Simulation summary

At the rVV10 level, A15 V3Ge shows a volume of 13.7 Å³/atom. Experimentally, it has a volume of 13.69 Å³/atom (diffraction).
According to PBEsol+SOC, orthorhombic BaGa2Se4 (Cccm) has a theoretical band gap of 1.73 eV.
At the DFT (PBEsol) level, rhombohedral ordered HgS0.25Se0.5Te0.25 (R3m) shows a lowest optical phonon at the zone centre (negative if imaginary) of 17.19 cm⁻¹.
According to hybrid DFT (HSE06), Mn2Fe2HfZrSi4 (C222) has a density of states within about 0.4 eV of the Fermi level of 0.279 states/eV per atom, a spin polarisation near the Fermi level of -15.98 % and a largest spin moment on one atom of 3.595 μB.
According to DFT (r2SCAN), monoclinic BeCu2BrCl3 (Cm) (-2.4% biaxial strain parallel to (010)) has a volume of 20.5 Å³/atom.
At the r2SCAN+D3(BJ) level, triclinic ordered HfSe2Br1.5Cl0.5 (P1) shows a density of 5.813 g/cm³, a mean distance to the nearest neighbour of 2.517 Å, a lattice constant a of 6.670 Å, a lattice constant b of 6.967 Å, a lattice constant c of 7.267 Å and a mean distance from Cl to its 2 nearest neighbours of 2.607 Å.
According to DFT (PBEsol), MgCdO2 (Pmmn) has an energy of formation of -1.86 eV/atom.
At the TM level, AgInSe2 (R-3m) (+1.5% biaxial strain in the (11-20) plane, other dimensions held) shows a density of states within about 0.2 eV of the Fermi level of 0.231 states/eV per atom and a mean Fermi velocity of 3.334 10⁵ m/s.
At the hybrid DFT (HSE06) level, magnesium aluminium oxide spinel (-4.5% uniaxial deformation along [111], cell otherwise fixed) shows a theoretical band gap of 7.40 eV.
According to DFT (r2SCAN), monoclinic PbCd2ZnSe4 (Pm) has a mean electron mass of 0.28 m_e.
At the DFT (r2SCAN) level, CsRb2InBr3Cl (Pm) (+1.6% biaxial strain in the (001) plane) shows a lattice constant a of 8.516 Å, a lattice constant b of 4.972 Å, a lattice constant c of 8.290 Å, a density of 3.481 g/cm³, a mean distance to the nearest neighbour of 3.329 Å and a shortest distance from Cl to its first shell of neighbours of 3.252 Å.
At the DFT (r2SCAN) level, CuSn2Sb (R3m) (on the lattice of AuSn2Sb) shows a density of states within about 0.2 eV of the Fermi level of 0.518 states/eV per atom, a mean Fermi velocity of 6.833 10⁵ m/s, a Drude plasma energy (mean over directions) of 5.618 eV, a Drude plasma energy (in the basal plane) of 5.394 eV, a Drude plasma energy (along c) of 6.041 eV and a resistivity times mean free path, ρλ (mean over directions) of 13.04 10⁻¹⁶ Ω m².
According to DFT (r2SCAN), rhombohedral Al5PBi2Sb2 (R3m) has a lattice constant a of 4.320 Å, a lattice constant c of 53.02 Å, a density of 4.810 g/cm³, a mean distance to the nearest neighbour of 2.600 Å, a shortest distance from Bi to its first shell of neighbours of 2.690 Å and a longest distance from Bi to its first shell of neighbours of 2.739 Å.
At the hybrid DFT (HSE06) level, orthorhombic Sr2CdSb2 (Cmc2_1) (remark: without LO-TO splitting) shows a top optical phonon of 152 cm-1.
According to PBEsol+SOC, SnPo (F-43m) has an energy of formation of 0.19 eV/atom.
At the DFT-LDA level, orthorhombic VIr shows a theoretical band gap of 0.00 eV.
At the HSE03 level, triclinic MgInAlSe3S (P1) (remark: doubtful: it includes the strain energy of another functional's geometry) shows an energy of mixing from MgInAlSe4 and MgInAlS4 in the I-4 structure of 2.513 meV/atom.
According to DFT-LDA, trigonal NaSrRhF6 (P312) has a volume of 14.3 Å³/atom.
At the DFT-LDA level, tetragonal CaZn4Te5 (I-4m2) shows a theoretical band gap of 1.14 eV.
At the r2SCAN-L level, rhombohedral CdSnPAs (R3m) shows a density of states within about 0.2 eV of the Fermi level of 0.069 states/eV per atom.
According to HISS, cubic boron monoarsenide (under uniaxial strain of +1.5% in the [001] direction) has a theoretical band gap of 2.01 eV. In experiments on unstrained BAs (cubic, F-43m), the band gap is 1.81 eV.
At the optB88-vdW level, Cd3SeC3 (P-6m2) shows a density of states within about 0.2 eV of the Fermi level of 0.371 states/eV per atom.
According to HSE12s, NbCoGa2 (P4/mmm) (-1% uniaxial strain along [100]) (remark: doubtful) has a volume of 14.9 Å³/atom.
At the PET-OMAD-S (machine-learned potential) level, Ir2CuAl4 (R-3m) (+2.25% shear strain between [1-100] and [11-20]) shows a lowest optical phonon at the zone centre (negative if imaginary) of 63.77 cm⁻¹.
At the PET-OMat-S (machine-learned potential) level, orthorhombic ordered Mg0.25Zn0.75O (Pmm2) shows a volume of 12.4 Å³/atom.
At the PET-OMat-S (machine-learned potential) level, Ti2Nb2C3 (I4/mmm) shows an energy of formation of -0.67 eV/atom.
According to hybrid DFT (HSE06), Cs2H2S (C2/c) has a theoretical smallest direct gap of 3.910 eV.
At the DFT (PBEsol) level, monoclinic Li2ZnThTe4 (P2/m) (remark: without LO-TO splitting) shows a top optical phonon of 288 cm-1.
At the hybrid DFT (HSE06) level, orthorhombic ordered Cd0.25Zn0.75Se0.75Te0.25 (Pmm2) (remark: without LO-TO splitting) shows a top optical phonon of 221 cm-1.
According to rSCAN, rhombohedral CdSnAsSb (R3m) has an energy of formation of -0.12 eV/atom.
At the DFT-LDA level, cubic CuAl3 (Pm-3n) shows a lowest optical phonon at the zone centre (negative if imaginary) of 38.20 cm⁻¹.
According to r2SCAN+SOC, hexagonal ordered Ta0.5Nb0.5N (P-6) (lattice fixed to that of TaWN2) has a density of states within about 0.4 eV of the Fermi level of 0.143 states/eV per atom.